Simulation summary

1. cubic SnCo7 [No. 225], under uniaxial strain of +2.4% in the [110] direction: DFT-LDA V/N 11.2 Å3/atom
2. 4H-GeC [P63mc], -1.5% uniaxial strain along [0001]: GFN1-xTB (tight binding) theoretical band-gap energy 3.17 eV
3. triclinic C2H14F4O5SZr [No. 2]: rVV10 V/N 9.4 Å3/atom [observed: volume = 9.93 Å³/atom (293 K, diffraction)]
4. tetragonal Au5Ir4 [No. 139]: PET-OMat-S (machine-learned potential) formation energy per atom 0.31 eV per atom
5. rhombohedral C6H12N3OP [No. 160], at 2 GPa: PBEsol+D3(BJ) harmonic mean of the directional hole effective masses 1.799 m_e
6. trigonal SnHf2S4Se2 [No. 156]: rev-vdW-DF2 harmonic mean of the directional hole effective masses 0.316 m_e, median optical transition energy 3.976 eV
7. monoclinic Cu2Al2IrCo [No. 12]: MACE-MPA-0 (machine-learned potential) lowest zone-center optical phonon frequency (negative if imaginary) 51.13 cm⁻¹
8. hexagonal NiAuS2 [No. 194]: DFT (r2SCAN) density of states N(E) averaged over approximately EF ± 0.2 eV 0.598 states/eV per atom, E − E(C2/c) -30.11 meV per atom
9. orthorhombic CuCaP [No. 38]: PET-OMat-S (machine-learned potential) ΘD (elastic) 427.6 K
10. monoclinic SnMgS3 [No. 15]: DFT (r2SCAN) V/N 22.9 Å3/atom
11. tetragonal Ga2Pd2RhIrHf2 [No. 115]: r²SCAN-L density of states N(E) averaged over approximately EF ± 0.2 eV 0.586 states/eV per atom
12. C4H5IN2O [P-1], -1.5% biaxial strain in the (010) plane: r²SCAN+D3(BJ)-ATM V/N 11.7 Å3/atom [observed: unstrained C4H5IN2O (P-1): volume = 12.42 Å³/atom (296 K, diffraction)]
13. tetragonal ordered LiCl0.5I0.25Br0.25 [No. 82]: hybrid DFT (HSE06) theoretical band-gap energy 5.82 eV
14. monoclinic Ga3Al3S6TeSe2 [No. 8], +1% isotropic strain within the (001) plane: DFT (r2SCAN) (remark: doubtful) electron band mass 0.29 m_e
15. CrAu2 [I4/mmm], +2.4% uniaxial strain along [001]: DFT (PBEsol) (remark: doubtful) magnetocrystalline anisotropy energy (positive for an easy axis) 0.089 meV per atom, magnetocrystalline anisotropy energy per unit volume (positive values favor an easy axis) 0.878 MJ/m³
16. trigonal Cd3SSe2 [No. 156], under uniaxial strain of +3.6% in the [0001] direction, other dimensions fixed: PBE0@PBE theoretical band-gap energy 1.99 eV